Computed values

| Crystal | Symmetry | System | Theory | Result | experiment |
|---|---|---|---|---|---|
| RbK3Na2P2 | P3m1 | - | HSE | lowest optical phonon at the zone centre (negative if imaginary) 60.74 cm⁻¹ | - |
| 2H-SnS2 | P-3m1 | - | r2SCAN+D3(BJ) | lowest optical phonon at the zone centre (negative if imaginary) 209.0 cm⁻¹; mean lattice thermal conductivity at 300 K 11.58 W/(m K); lattice thermal conductivity across the c axis at 300 K 16.13 W/(m K); lattice thermal conductivity along the c axis at 300 K 2.490 W/(m K); mean lattice thermal conductivity at 300 K with a single isotope of each element 11.84 W/(m K) | SnS2 (P-3m1): thermal conductivity = 3.45 W/(m K) (nanostructure, 16 nm, in the basal plane, 295 K, microfabricated thermoelectric measurement platform) |
| carborundum | P4<sub>2</sub>/mnm, #136 | uniaxially strained by -3% along [100] | r²SCAN | lowest optical phonon at the zone centre (negative if imaginary) 151.4 cm⁻¹; mean lattice thermal conductivity at 300 K 441.0 W/(m K); lattice thermal conductivity across the c axis at 300 K 378.0 W/(m K); lattice thermal conductivity along the c axis at 300 K 567.0 W/(m K); mean lattice thermal conductivity at 300 K with a single isotope of each element 483.8 W/(m K) | unstrained SiC (4H, P63mc): thermal conductivity = 345 W/(m K) (single crystal, along c, 300 K, semi-insulating); unstrained SiC (hexagonal α, P63mc): thermal conductivity = 490 W/(m K) (single crystal, in the basal plane, 298 K); unstrained SiC (phase not stated): thermal conductivity = 4.9 W/(cm K) (substrate) |
| LaCu<sub>2</sub>Zn<sub>2</sub> | I4/mmm, #139 | +1% biaxial strain parallel to (110) | r²SCAN | lowest optical phonon at the zone centre (negative if imaginary) 87.83 cm⁻¹ | - |
| KBiHf2O6 | P4mm | - | r²SCAN | lowest optical phonon at the zone centre (negative if imaginary) -48.57 cm⁻¹ | - |
| dicalcium cuprate | Immm, #71 | -1% biaxial strain parallel to (100) | GGA-PBEsol | lowest optical phonon at the zone centre (negative if imaginary) 166.4 cm⁻¹ | - |
| Cd<sub>3</sub>BeSeTe<sub>3</sub> | Pmm2, #25 | - | r²SCAN | lowest optical phonon at the zone centre (negative if imaginary) 37.05 cm⁻¹ | - |
| ordered Ga<sub>0.5</sub>Al<sub>0.5</sub>BP<sub>2</sub> | Amm2, #38 | -2% biaxial strain parallel to (001) | HSE | lowest optical phonon at the zone centre (negative if imaginary) 108.0 cm⁻¹ | - |
| CuCd2GaS4 | I-4 | - | HSE12s | lowest optical phonon at the zone centre (negative if imaginary) 66.31 cm⁻¹ | - |
| In2Al2PSb2As | C2 | on the lattice of Ga2Al2PSb2As | HSE | lowest optical phonon at the zone centre (negative if imaginary) 49.70 cm⁻¹ | - |
| WSi<sub>3</sub>O<sub>8</sub> | Immm, #71 | - | r²SCAN | lowest optical phonon at the zone centre (negative if imaginary) 217.3 cm⁻¹ | - |
| Hf<sub>3</sub>Ni | P4/mmm, #123 | - | HSE | lowest optical phonon at the zone centre (negative if imaginary) 76.35 cm⁻¹ | - |
| NbPdS<sub>2</sub> | P-6m2, #187 | - | HSE | lowest optical phonon at the zone centre (negative if imaginary) 98.56 cm⁻¹ | - |
| ordered Hg<sub>0.2</sub>Zn<sub>0.8</sub>Se<sub>0.4</sub>Te<sub>0.6</sub> | R3m, #160 | +2.4% strain along the [11-20] axis, no transverse cell relaxation | GGA-PBEsol | lowest optical phonon at the zone centre (negative if imaginary) 20.47 cm⁻¹ | - |
| CdSnTeO<sub>6</sub> | P312, #149 | using the CdGeTeO<sub>6</sub> cell parameters | BEEF-vdW | lowest optical phonon at the zone centre (negative if imaginary) 99.74 cm⁻¹ | - |
| Cs<sub>3</sub>TeO<sub>4</sub>H | P-43m, #215 | - | MACE-MPA-0 (machine-learned potential) | lowest optical phonon at the zone centre (negative if imaginary) 12.71 cm⁻¹ | - |
| B<sub>2</sub>PSb | R3m, #160 | - | SevenNet-l3i5+D3(BJ) (machine-learned potential) | lowest optical phonon at the zone centre (negative if imaginary) 78.39 cm⁻¹ | - |
| Al<sub>2</sub>B<sub>2</sub>P<sub>3</sub>As | P3m1, #156 | [0001]–[11-20] shear strain: +1.5% | GGA-PBEsol | lowest optical phonon at the zone centre (negative if imaginary) 57.01 cm⁻¹ | - |
| SC16 gallium(III) arsenide | - | - | r²SCAN | lowest optical phonon at the zone centre (negative if imaginary) 71.41 cm⁻¹; mean lattice thermal conductivity at 300 K 14.50 W/(m K); mean lattice thermal conductivity at 300 K with a single isotope of each element 14.63 W/(m K) | GaAs (F-43m): thermal conductivity = 46 W/(m K) (typical value) |
| Ti2HfCN2 | Imm2 | - | PET-OMAD-S (machine-learned potential) | lowest optical phonon at the zone centre (negative if imaginary) 192.6 cm⁻¹ | - |
| GeSi<sub>8</sub>C | R3m, #160 | under 16 GPa | GGA-PBEsol | lowest optical phonon at the zone centre (negative if imaginary) 42.32 cm⁻¹ | - |
| Li<sub>2</sub>HgSnSeTe<sub>3</sub> | Cm, #8 | +2.4% strain along the [010] axis, no transverse cell relaxation | PET-OMat-S (machine-learned potential) | lowest optical phonon at the zone centre (negative if imaginary) 32.88 cm⁻¹ | - |
| ScCu<sub>2</sub>AlO<sub>4</sub> | P-3m1, #164 | - | r2SCAN+D3(BJ)-ATM | lowest optical phonon at the zone centre (negative if imaginary) 61.00 cm⁻¹; mean electronic relative permittivity 5.411; long-wavelength refractive index (mean over directions) 2.326; birefringence (extraordinary less ordinary index) -0.265 | - |
| CaLaPd | Cmcm | - | HSE | lowest optical phonon at the zone centre (negative if imaginary) 46.53 cm⁻¹ | - |